Computed values

HSE06 hybrid DFT predicts that K2NiF4-type Ca2SiO4 [I4/mmm] has an average volume per atom of 10.6 Å^3/atom. Experimentally, Ca2SiO4 (P21/c) has a volume of 12.32 Å³/atom (diffraction).
HSE06 hybrid DFT predicts that monoclinic Zr2CoNi [P2_1/m] (at p = 8 GPa) has an average volume per atom of 15.3 Å^3/atom.
SevenNet-0 (machine-learned potential) predicts that rock-salt barium monoxide (under uniaxial strain of +1.6% in the [001] direction) has an average volume per atom of 22.2 Å^3/atom.
optB88-vdW predicts that hexagonal RbTaSe2 [P-6m2] has an average volume per atom of 24.2 Å^3/atom.
GGA-PBEsol predicts that tetragonal ordered AlP0.4As0.6 [I-4m2] (at p = 3 GPa) has an average volume per atom of 21.1 Å^3/atom.
optPBE-vdW predicts that orthorhombic ordered Ti0.75Zr0.25Ru [Pmmm] has an average volume per atom of 15.4 Å^3/atom.
PET-OMAD-S (machine-learned potential) gives hexagonal BaSi2 (barium disilicide) [P6/mmm] an average volume per atom of 24.4 Å^3/atom. In experiments on BaSi2 (P6/mmm), the volume is 26.87 Å³/atom (diffraction).
HSE06+D3(BJ) gives NbS2Br2 [P-1] an average volume per atom of 23.1 Å^3/atom.
GGA-PBEsol gives orthorhombic BiAlO3 [Amm2] an average volume per atom of 11.1 Å^3/atom.
GGA-PBEsol predicts that orthorhombic TiRu [Pnma] has an average volume per atom of 14.6 Å^3/atom. As measured, TiRu (Pm-3m) has a volume of 14.47 Å³/atom (diffraction).
GGA-PBEsol gives tetragonal Ba2ScAuO4 [P4/mmm] an average volume per atom of 17.4 Å^3/atom.
DFT-LDA predicts that monoclinic Na2Li2SnO4 [C2/m] has an average volume per atom of 11.6 Å^3/atom.